DFT results

r2SCAN gives NaHf3N4 (space group P63/mmc) a volume per atom of 12.3 Å³ per atom.
r2SCAN predicts that Cu12OsO4(PO4)3 (space group P1, No. 1) (remark: the magnetic order is undecided) has a magnetic moment of 0.03 μ_B/atom.
r2SCAN predicts that MgHg2Se2S (space group Cmc2_1, No. 36) has a volumetric mass density of 6.28 g/cm^3, an energy relative to competing phases of 64 meV per atom and a cohesive energy of 2.44 eV/atom.
HSE06+D3 gives Bi2Te2Se (space group R-3m, No. 166) a calculated lowest direct bandgap of 0.39 eV, a calculated band gap in the presence of spin-orbit coupling of 0.35 eV, a volumetric mass density of 8.18 g/cm^3 and an energy relative to competing phases of -12 meV per atom. Measurements on it find a band gap of 0.3 eV (kawazulite, rhombohedral tetradymite-type, single crystal, 295 K, infrared reflectance with Kramers-Kronig analysis) and a density of 8.08 g/cm³ (kawazulite, calculated from X-ray cell).